Simulation summary

Task: estimate the DFT (PBEsol) result for vanadium(IV) carbide (VC) (Cmcm, no. 63).
Answer: V/N 8.2 Å^3/atom
In the lab, VC (Fm-3m) shows a volume of 9.14 Å³/atom (diffraction).

Q: What does N12 give for BaHSeBr (P6_3mc, no. 186)?
A: The V/N is 30.8 Å^3/atom.

Q: What does r2SCAN meta-GGA give for intermetallic OsRuRh8 (P2/m, no. 10) (-2% biaxial strain in the (100) plane)?
A: The V/N is 13.3 Å^3/atom.

Task: estimate the DFT-LDA result for the rubidium silver cobalt chloride Rb2AgCoCl6 (P-3m1, no. 164).
Answer: V/N 24.3 Å^3/atom